Simulation summary

When NbRuCoPt (Pmmm) (+3% biaxial strain in the (001) plane, other dimensions held) is calculated with r²SCAN, the N(E) within ~0.2 eV of EF is 0.713 states/eV per atom, the mean carrier speed at the Fermi energy is 3.632 10⁵ m/s, the E_strained − E_unstrained is 45.30 meV/atom and the average in-plane stress (tensile positive) is 16.38 GPa. When Cd3Hg2STe4 (R3m) is calculated with PBEsol, the lattice parameter a is 4.507 Å, the lattice constant c is 55.12 Å, the ρ is 6.580 g/cm^3 and the avg. NN distance rNN is 2.729 Å. We ran HSE06 on TlAuSe (Cmcm, orthorhombic) (on the lattice of KAuSe) and found that its calculated energy band gap is 0.9 eV. When UFe2Si2 (I4/mmm, tetragonal) (+1.5% biaxial strain in the (001) plane) is calculated with PBEsol, the lowest optical phonon frequency at Γ (imaginary shown as negative) is 97.35 cm⁻¹. We ran HSE06 on CdLa2MnO6 (R3, rhombohedral) (R3 order with 71% unlike pairs) and found that its magnetization M is 0.3 μB/atom. We ran mBEEF on Ta5Pd2 (I4/mmm, tetragonal) and found that its N(E) within ~0.2 eV of EF is 0.819 states/eV per atom. When PdNb2S6 (C2/m, monoclinic) is calculated with LDA, the N(E) within ~0.2 eV of EF is 0.174 states/eV per atom. When C3S8 (P-1, triclinic) (at 1 GPa) is calculated with optB88-vdW, the calculated smallest direct gap is 1.512 eV. We ran HSE06 on URh2Si2 (I4/mmm, tetragonal) and found that its N(E) within ~0.4 eV of EF is 0.299 states/eV per atom and its maximum local spin moment is 2.150 μ_B. Experimentally, it has an ordered moment of 1.95 μB (ThCr2Si2 type, for U). When Ca2Cu5Al2 (P4/mmm, tetragonal) is calculated with r²SCAN, the mean atomic volume is 17 Å³ per atom. We ran SevenNet-l3i5+D3(BJ) (machine-learned potential) on C22H12N2O2S (P-1) (remark: doubtful: it relaxed to a cell whose proportions differ from the given one's by over 8%) and found that its mean atomic volume is 9 Å³ per atom. In the lab, it shows a volume of 10.21 Å³/atom (173 K, diffraction). When a 2D slab of NbWTe4 (+2% uniaxial strain in its plane, at right angles to a shortest lattice vector) is calculated with r²SCAN, the lattice parameter a is 3.616 Å, the lattice parameter b is 6.399 Å, the avg. NN distance rNN is 2.752 Å, the distance between the outermost atomic planes is 3.747 Å, the shortest bond length from Nb to its first coordination sphere is 2.785 Å and the distance from Nb to its farthest first-shell neighbor is 2.846 Å. We ran AM05 on Mg3SnSe2Te2 (R3m, rhombohedral) and found that its calculated smallest direct gap is 1.274 eV. We ran HSE06 on Ta3VRh2 (Fmm2) and found that its mean atomic volume is 16 Å³ per atom. We ran GW (G0W0@r2SCAN) on a sheet of W2S3Te and found that its calculated smallest direct gap is 2.487 eV. When La2ScInN (P4/mmm, tetragonal) is calculated with PET-OMat-S (machine-learned potential), the enthalpy of formation is -0.9 eV/atom. We ran HSE06 on InSnCrCl6 (P3, trigonal) (+1.5% shear strain between [1-100] and [11-20]) and found that its calculated energy band gap is 2.7 eV. When In3Ga3P2As4 (P3m1) is calculated with PBE0, the calculated energy band gap is 1.5 eV. When BaHOBr (P63mc) is calculated with LDA (remark: doubtful: it includes the strain energy of another functional's geometry), the enthalpy of formation is -2.2 eV/atom. When RuB2-type OsB2 is calculated with PBEsol, the mean atomic volume is 9 Å³ per atom. Measurements on it find a volume of 9.14 Å³/atom (diffraction). We ran r2SCAN+D3(BJ) on AlInSi2S6 (P312) and found that its mean atomic volume is 21 Å³ per atom. When TiSnPtS6 (P3m1, trigonal) is calculated with MS0 (remark: doubtful: it includes the strain energy of another functional's geometry), the enthalpy of formation is -0.7 eV/atom. When Cu2Au3Sb (Cmmm, orthorhombic) is calculated with HSE06, the N(E) within ~0.2 eV of EF is 0.233 states/eV per atom, the polycrystalline shear modulus in the Voigt-Reuss-Hill approximation is 20.82 GPa, the VRH Young's modulus is 58.90 GPa, the isotropic Poisson ratio (VRH) is 0.415, the polycrystalline P-wave velocity is 3.228 km/s and the transverse sound velocity vt of the polycrystalline aggregate is 1.233 km/s. When Ti4MoWSe2Te10 (Cm, monoclinic) is calculated with MGGAC, the N(E) within ~0.4 eV of EF is 0.660 states/eV per atom.